compound & symmetry & case & functional & result & lab value \\
\hline
scheelite-type O$_{4}$VY & - & at 6 GPa & CHGNet 0.3.0 (machine-learned potential) & atomic volume 11.8 Å³ per atom & O4VY (I41/amd) at ambient pressure: volume = 13.28 Å³/atom (diffraction) \\
HgIrLi$_{2}$ & I4/mmm & - & PET-OMat-S (machine-learned potential) & heat of formation -0.10 eV atom⁻¹ & - \\